Q: What does HSE06+D3 give for ScSb3Se4Te2 (Cm) (-1% axial strain in the [010] direction)?
A: The calculated band gap is 1.0 eV.

Q: What does r2SCAN meta-GGA give for Nb2Mn3Al (P4/mmm)?
A: The net moment is 0.9 μB/atom.

Task: estimate the PET-OMat-S (machine-learned potential) result for Cu2Ag (I4/mmm).
Answer: volume 14 Å³/atom

Q: What does DFT (PBEsol) give for YGa6As7 (R3m)?
A: The mean electron mass is 0.04 m_e.

Q: What does r²SCANh give for Sn2Sb2Te3S2 (Cm)?
A: The calculated band gap is 0.5 eV.

Task: estimate the r2SCAN meta-GGA result for Au2AgZn (P4/mmm).
Answer: calculated band gap 0.0 eV

Q: What does r²SCAN+rVV10 give for Cd2SnSSe2 (P-3m1)?
A: The reflectance at 589 nm is 50.99 %, the refractive index at 589 nm is 2.961, the extinction coefficient at 589 nm is 2.912, the refractive index at 193 nm is 0.977 and the extinction coefficient at 193 nm is 1.784.

Task: estimate the r2SCAN meta-GGA result for ordered Hg0.6Zn0.4Se (Cm) (+3% axial strain in the [100] direction).
Answer: volume 27 Å³/atom

Q: What does PBEsol+DMFT give for nickel subsulfide (Ni3S2) (Cmcm)?
A: The largest lasting moment of a d shell in the paramagnet is 0.217 μB, the largest instantaneous moment of a d shell is 1.049 μB and the mass enhancement of the quasiparticles is 1.659.

Task: estimate the DFT (PBEsol) result for Rh2CoPb (I4/mmm).
Answer: volume 15 Å³/atom

Task: estimate the r²SCAN-L result for SrW2Se6 (C2/m).
Answer: calculated smallest direct gap 0.595 eV

Task: estimate the HSE12 result for Fe6In2SnPb3 (Imm2) (under 3 GPa pressure) (remark: not the ground state).
Answer: net moment 1.4 μB/atom

Q: What does vdW-DF2 give for 1T-titanium disulfide (P-3m1)?
A: The volume is 21 Å³/atom.
In experiments on TiS2 (P-3m1), the volume is 19.14 Å³/atom (diffraction).

Task: estimate the rMS-RPBEl result for MnP-type molybdenum monoarsenide (Pnma) (sheared by +2.25% between the [001] and [010] axes).
Answer: density of states within about 0.2 eV of the Fermi level 0.547 states/eV per atom

Task: estimate the HSE03 result for Mn3Fe3Pt2Ni2 (P4mm) (at 3 GPa).
Answer: density of states within about 0.2 eV of the Fermi level 0.337 states/eV per atom, spin polarisation near the Fermi level -32.00 % and largest spin moment on one atom 4.053 μB

Q: What does MACE-MPA-0 (machine-learned potential) give for W4Fe (I4/m)?
A: The shear modulus (Hill average) is 104.7 GPa, the Young's modulus (Hill average) is 279.6 GPa, the elastic constant C11 is 412.0 GPa, the elastic constant C12 is 209.3 GPa, the elastic constant C13 is 216.6 GPa and the elastic constant C33 is 448.8 GPa.